Calculated properties

crystal  symmetry  system  theory  remark  result  expt.
tetragonal Ag3PtY4  P4/mmm  -  r²SCAN  -  E_form -0.6 eV/atom  -
alpha-AlNaH4  -  -  optB86b-vdW  -  D_calc 1.32 g/cc; energy relative to competing phases -19 meV per atom  density 1.24 g/cm³ (298 K)
GeSiS4  I-4  gap: HSE06  the Bethe-Salpeter equation (on r2SCAN's bands, from HSE06's gap)  -  first optically allowed excitonic transition energy (using the HSE06 bandgap) 3.31 eV  -
tetragonal Al4PtNi3  P4/mmm  (110) surface plane, spin-unpolarized  r²SCAN  -  surface energy σ 1.6 J m-2  -
monoclinic LaCaN4  C2  -  r²SCAN  -  bulk elastic modulus 83 GPa  -
tetragonal AlCu2BS4  I-4  -  HSEsol  -  calculated minimum direct band gap 2.90 eV; D_calc 3.82 g/cc; energy relative to competing phases 12 meV per atom  -
triclinic Ni9LiO10  P-1  -  r²SCAN  -  net magnetization 0.1 μ_B/atom  -
orthorhombic ZnCu2GeS4  -  (120) surface plane  r2SCAN+rVV10  -  surface energy σ 0.5 J m-2  -
Hf3ZrO8  I-42m  -  HSE  -  calculated band-gap energy 6.2 eV  -
orthorhombic Nb2B3  Cmcm  (151) surface plane  r²SCAN  -  surface energy σ 2.7 J m-2  -
CaFeO3  Pnma  -  r²SCAN  -  cell volume per atom 11 A^3/atom  -
orthorhombic Be2Co  Cmcm  -  G0W0@r2SCAN  -  G0W0 electron lifetime at 2 eV 6.9 fs; G0W0 electron inelastic scattering length at 2 eV 4.2 nm; G0W0 electron inelastic scattering length at 5 eV 1.4 nm; G0W0 hole lifetime at 2 eV 2.5 fs; G0W0 hole inelastic mean free path at 2 eV 0.5 nm  -
monoclinic ZrHf4C4  C2/m  (001) surface plane  r²SCAN  -  electron work function 3.4 eV  -
monoclinic ZnCd2Hg2Te5  C2  (22-3) surface plane  r2SCAN+rVV10  -  surface energy σ 0.3 J m-2  -
orthorhombic CuAsTe  Pnma  wavelength: 2500, thickness: 10  r2SCAN+rVV10, for the best-conducting or the mean polarisation  above a zero of ε1 at 0.35 eV that is too damped to count  lowest plasmon energy (best-conducting or mean polarization) 16.44 eV  -
monoclinic TaZr2C2  C2/c  (11-1) surface plane  r²SCAN  -  surface energy σ 2.4 J m-2  -
inverse trirutile WCr2O6  -  -  harmonic phonons (r2SCAN+U+rVV10, with PBEsol+U's Born charges)  -  lowest ω_opt(Γ) (r2SCAN+U, < 0 if imaginary) 96 1/cm; highest zone-centre mode frequency from r²SCAN+U, neglecting LO–TO splitting 867 1/cm; lowest phonon frequency at cell-doubling wave vectors (r2SCAN+U, negative if imaginary) 70 1/cm; frequency of the most unstable phonon mode from r²SCAN+U (negative, or 0 if all modes are stable) 0 1/cm; highest r2SCAN+U phonon frequency 867 1/cm; ⟨ω_ph⟩ (r2SCAN+U) 419 1/cm  -
tetragonal ZnMg3Se4  I-42m  -  G0W0 with the Wannier-Mott model (from r2SCAN)  with the binding by the Wannier-Mott model  calculated E_g^opt (G0W0+BSE) 3.91 eV; energy of the lowest-lying direct excitonic state at the G₀W₀+BSE level 3.91 eV  -
Tl2O3  R-3c  -  PBE0  -  calculated band-gap energy 0.6 eV  Tl2O3 (Ia-3): band gap 1.4 eV (degenerate n-type)
tetragonal Pt2Sc3  I4/mmm  -  r2SCAN+rVV10  -  plasma frequency along the a axis 5.54 eV; Drude plasma frequency for E ∥ b 5.54 eV; Drude plasma frequency for E ∥ c 3.86 eV; intraband plasma frequency maximised over crystal directions 5.54 eV  -
Fe14GaGe  Cmmm  -  r²SCAN  -  cell volume per atom 12 A^3/atom  -
NiAs-type IrSb  -  -  r²SCAN  -  modulus of rigidity 67 GPa; modulus of elasticity 178 GPa  -
orthorhombic MgP2  Pna2_1  -  Boltzmann equation in r2SCAN+rVV10  -  lattice thermal conductivity anisotropy ratio κ_max/κ_min at 300 K (BTE, r2SCAN) 1.33; smallest eigenvalue of the κ_L tensor at 300 K (r2SCAN-BTE) 10.13 W/mK; average frequency-normalised phonon broadening at 300 K from r2SCAN including dispersion interactions 1.0 %; r2SCAN BTE lattice thermal conductivity at 300 K, averaged over x, y and z 11.47 W/mK  -
beta-Zn2BaAs2  -  -  r2SCAN+rVV10  -  cell volume per atom 23 A^3/atom  Zn2BaAs2 (Pnma): volume 23.19 Å³/atom (diffraction)
Y2SiSe  I41/amd  -  r²SCAN  -  bulk elastic modulus 73 GPa  -
orthorhombic Ga4InSb5  Imm2  -  HSE  -  calculated band-gap energy 0.7 eV  -
cubic TaTi7N8  Fm-3m  -  r²SCAN  -  modulus of rigidity 199 GPa; modulus of elasticity 489 GPa  -
orthorhombic Ir2Gd7Se2  Imm2  -  r²SCAN  -  D_calc 9.59 g/cc; energy relative to competing phases 27 meV per atom; E_coh per atom 5.42 eV/atom; density of states at the Fermi energy 0.55 per eV per atom  -
Hf5Sn4  P63/mcm  -  r2SCAN+rVV10  -  cell volume per atom 21 A^3/atom  -
Hg2SnGeAs4  I-4  (103) surface  r2SCAN+rVV10  -  surface energy σ 0.6 J m-2  -
hexagonal Cd3Au2Ba  P6/mmm  -  r²SCAN  -  E_form -0.5 eV/atom  -
Ti4Os5Al  P4/mmm  -  r²SCAN  -  net magnetization 0.0 μ_B/atom  -